When Zr2IrRu3 in R-3m (-0.75% biaxial strain in the (0001) plane) is calculated with DFT (r2SCAN), the strain energy is 2.428 meV atom⁻¹ and the mean biaxial stress (tension positive) is -3.139 GPa.
When monoclinic Al<sub>3</sub>Cd<sub>7</sub> in C2/m is calculated with PET-MAD-S 1.6 (machine-learned potential) (remark: without LO-TO splitting), the maximum zone-center phonon frequency (no LO-TO splitting) is 196 cm⁻¹.
When Sc5In3 in Cmmm is calculated with DFT (LDA) (remark: doubtful: it includes the strain energy of another functional's geometry), the energy per atom referenced to the P4/mmm structure is -7.10 meV atom⁻¹.
Measurements on unstrained La2LiO6Ru (P21/c) find an ordered moment of 2.2 μB (powder, for Ru, neutron diffraction). We ran DFT-PBEsol on monoclinic La<sub>2</sub>LiO<sub>6</sub>Ru in C2/m (-3.6% biaxial strain in the (001) plane, other dimensions held) and found that its maximum atom-resolved spin moment is 1.382 μ_B, its strain energy is 31.50 meV atom⁻¹ and its mean biaxial stress (tension positive) is -12.83 GPa.
When tetragonal Ir<sub>8</sub>Ni in I4/mmm is calculated with GFN1-xTB (tight binding), the stiffness matrix element C44 is 64.80 GPa, the Hill-averaged Poisson ratio is 0.319, the longitudinal wave speed c<sub>L</sub> in a polycrystal is 3.633 km s⁻¹, the v<sub>t</sub> (polycrystal) is 1.871 km s⁻¹ and the Debye temperature (elastic) is 252.2 K.
We ran DFT (r2SCAN) on a sheet of GeBiSbTe4 and found that its effective mass of electrons is 0.11 m0.
When orthorhombic CaCu<sub>2</sub>O<sub>3</sub> in Pmmn (-3% uniaxial strain along [100]) is calculated with PBEsol+DMFT, the largest lasting magnetic moment of any d shell in the paramagnetic regime is 0.810 μ_B and the maximum short-time (τ = 0) d-shell moment is 0.926 μ_B.
We ran BLYP on monoclinic Ir<sub>5</sub>Ta in C2/m and found that its computed band-gap energy is 0.00 eV.
When triclinic B<sub>4</sub>Ta<sub>3</sub>W in P-1 is calculated with DFT (r2SCAN), the heat of formation is -0.75 eV per atom.
We ran DFT (LDA) on MgSn5O6 in P4mm and found that its hole effective mass (harmonic mean over directions) is 1.275 m0.
We ran DFT-PBEsol on CsInTe2 in Ama2 and found that its lowest zone-center optical phonon frequency (negative if imaginary) is 19.34 cm⁻¹.
When monoclinic S<sub>6</sub>Y<sub>5</sub> in C2/m (+2.25% shear strain between [010] and [001]) is calculated with DFT (r2SCAN), the D(E) averaged from about 0.4 eV below to about 0.4 eV above E<sub>F</sub> is 0.352 states/eV per atom, the strain energy is 1.748 meV atom⁻¹ and the τ is 1.099 GPa.
When tetragonal ordered CdS<sub>0.8</sub>Te<sub>0.2</sub> in I-4 is calculated with DFT-PBEsol, the heat of formation is -0.56 eV per atom.
We ran DFT-PBEsol on rhombohedral C<sub>3</sub>GeSi<sub>3</sub> in R3m (at 5 GPa) and found that its D(E) averaged from about 0.4 eV below to about 0.4 eV above E<sub>F</sub> is 0.198 states/eV per atom.
When orthorhombic As<sub>2</sub>B<sub>5</sub>PSb<sub>2</sub> in Imm2 is calculated with MS2, the effective mass of electrons is 0.38 m0.
When Fe7Ni in Pmmm (-2.25% biaxial strain in the (001) plane) is calculated with DFT (r2SCAN), the D(E) averaged from about 0.2 eV below to about 0.2 eV above E<sub>F</sub> is 0.515 states/eV per atom, the spin polarization near the Fermi level is -49.68 %, the maximum atom-resolved spin moment is 3.005 μ_B, the strain energy is 13.06 meV atom⁻¹ and the mean biaxial stress (tension positive) is -8.634 GPa.
When triclinic C<sub>13</sub>H<sub>17</sub>Br<sub>2</sub>N<sub>5</sub>O<sub>2</sub>Pt in P-1 is calculated with HSE06+D3(BJ) (remark: doubtful: the cell isn't fully relaxed), the heat of formation is -0.20 eV per atom.
When orthorhombic GaNNb<sub>3</sub> in Cmcm (-0.8% biaxial strain in the (001) plane) is calculated with DFT (r2SCAN), the D(E) averaged from about 0.2 eV below to about 0.2 eV above E<sub>F</sub> is 0.470 states/eV per atom, the strain energy is 2.276 meV atom⁻¹ and the mean biaxial stress (tension positive) is -3.191 GPa.
We ran PET-OMat-S (machine-learned potential) on tetragonal CoMg<sub>2</sub>Sc<sub>2</sub> in I4/mmm (at 8 GPa) and found that its average volume per atom is 17.9 Å^3/atom.
We ran DFT-PBEsol on tetragonal LuPd<sub>4</sub> in I4/m and found that its lowest zone-center optical phonon frequency (negative if imaginary) is 111.2 cm⁻¹.
We ran DFT (r2SCAN) on orthorhombic AuS<sub>3</sub>Ta in Cmcm and found that its maximum distance from S to its first-shell neighbors is 2.705 Å.
When monoclinic CdI<sub>3</sub> in C2 is calculated with rev-vdW-DF2, the strong-absorption onset (α = 10 μm⁻¹) is 2.221 eV, the reflectance at 589 nm is 27.77 %, the real refractive index (589 nm) is 3.216, the imaginary part of the refractive index at 589 nm is 0.186, the real refractive index (193 nm) is 2.160 and the imaginary part of the refractive index at 193 nm is 1.222.
We ran AM05 on Ru2CoAl2 in I4/mmm and found that its net magnetization is 0.54 μ_B/atom.
We ran DD-RSH-CAM on triclinic C<sub>18</sub>H<sub>10</sub>Cl<sub>2</sub>O<sub>2</sub>Se<sub>2</sub> in P-1 (at 1 GPa) and found that its computed band-gap energy is 2.55 eV.